Rb2PaF7 (C2/c): calculated and measured properties

Volume. Calculations give 16.59 Å³/atom with DFT-r2SCAN and 16.14 Å³/atom with r²SCAN+rVV10. Experiment gives 16.35 Å³/atom (100 K, diffraction).